Simulation summary

formula  case  observed  method  remark  result
layered hexagonal (held flat) AlN with Sc on 27.1% of the cation sites  clamped to the wurtzite phase's (0001) plane at +1% biaxial strain, one quasi-random Al35Sc13N48 cell  -  DFT (LDA)  the same calculation in HSE06 missed its lab check  calculated band gap (counting any defect levels) 1.51 eV
perovskite KO$_{3}$Ta  -  band gap = 3.6 eV (powder, diffuse reflectance absorption spectroscopy)  DD-PBE0 on r2SCAN+rVV10 geometries  -  calculated band gap 3.76 eV
zinc- and titanium-codoped wurtzite AlN, with 4.17% and 4.17% of cation sites occupied, respectively  stress-free, one quasi-random Al44Zn2Ti2N48 cell  -  r2SCAN+rVV10  the same calculation in HSE06 missed its lab check  calculated band gap (counting any defect levels) 3.10 eV
lanthanum-doped Al$_{0.75}$Sc$_{0.25}$N, hexagonal BN-like polymorph with planarity enforced, 8.33% cation-site doping  clamped to the wurtzite phase's (0001) plane at 0% biaxial strain, one quasi-random Al32Sc12La4N48 cell  -  DFT-r2SCAN  the same calculation in HSE06 missed its lab check  calculated band gap (counting any defect levels) 1.91 eV
wz-AlN with Y on 16.7% of all cation sites, added plane by plane to adjacent (0001) layers  stress-free, Al40Y8N48 cell  -  DFT (LDA)  the same calculation in HSE06 missed its lab check  calculated band gap (counting any defect levels) 2.89 eV
antiparallel bilayer of GaSe-type AlTe on InSe in AbbA CbbC stacking  sites lettered from the bottom, anions in capitals, strained to a common lattice  -  DFT (LDA)  not checked against measurements  calculated band gap 1.07 eV
orthorhombic Pca2_1 Hf$_{0.5}$Zr$_{0.5}$O$_{2}$ doped with Sn on 6.25% of the cation sites, with uncompensated vacancies on 1.56% of the O sites  stress-free, one quasi-random Hf15Zr15Sn2O63 cell, uniform polarization reversal with the polar and spacer layers swapping roles  -  HSE06 on r2SCAN+rVV10 geometries  another path to the same state is lower  calculated band gap (at the transition state) 3.86 eV
2L H-MoTe$_{2}$ (parallel, AbA BcB)  at -1% biaxial strain, sites lettered from the bottom, anions in capitals  -  DFT (LDA)  not checked against measurements  calculated band gap 0.97 eV
strontium- and hafnium-codoped wurtzite AlN, with 25% and 25% of cation sites occupied, respectively  stress-free, one quasi-random Al24Sr12Hf12N48 cell  -  DFT-HSE06  this method missed its lab check  calculated band gap (counting any defect levels) 2.52 eV
polar orthorhombic (Pca21) HfO2 with N on 3.12% of the anion sites and compensating vacancies on 1.56% of the O sites  (111) film at -2% biaxial strain, Hf32O61N2 cell  -  HSE06 on r2SCAN+rVV10 geometries  not checked against measurements  calculated band gap (counting any defect levels) 4.85 eV
polar o-phase of ZrO$_{2}$ (space group Pca2_1) doped with Nb at 12.5% of cation sites and charge-balanced by vacancies on 3.12% of cation sites  stress-free, one quasi-random Zr27Nb4O64 cell  -  DFT-HSE06  not checked against measurements  calculated band gap (counting any defect levels) 4.61 eV
wz-GaN with a cation-site Sc concentration of 25%  (0001) film at -1% biaxial strain, one quasi-random Ga36Sc12N48 cell, uniform polarization reversal through the layered hexagonal structure  -  HSE06 on r2SCAN+rVV10 geometries  -  calculated band gap (at the transition state) 3.35 eV
perovskite SrTiO$_{3}$ with 1 Ti replaced by Hf in a supercell of 4 formula units  (001) film at +2% biaxial strain, space group P1  -  DD-PBE0 on r2SCAN+rVV10 geometries  not checked against measurements; for one orientation of the dopants  calculated band gap 4.31 eV
layered hexagonal (held flat) GaN with Mg on 16.7% of the cation sites and Hf on 16.7% of the cation sites  stress-free, one quasi-random Ga32Mg8Hf8N48 cell  -  HSE06 on r2SCAN+rVV10 geometries  this method missed its lab check  calculated band gap (counting any defect levels) 2.58 eV
t-Hf$_{0.5}$Zr$_{0.5}$O$_{2}$ (space group P42/nmc) with uncompensated vacancies on 1.56% of the O sublattice  clamped to the polar phase's (001) plane at -2% biaxial strain, in its own lowest orientation, one quasi-random Hf16Zr16O63 cell  -  HSE06 on r2SCAN+rVV10 geometries  not checked against measurements  calculated band gap (counting any defect levels) 2.28 eV
Ce-doped t-HfO$_{2}$ (P42/nmc, 6.25% Ce on cation sites)  stress-free, one quasi-random Hf30Ce2O64 cell  -  DFT-r2SCAN  not checked against measurements  calculated band gap (counting any defect levels) 2.67 eV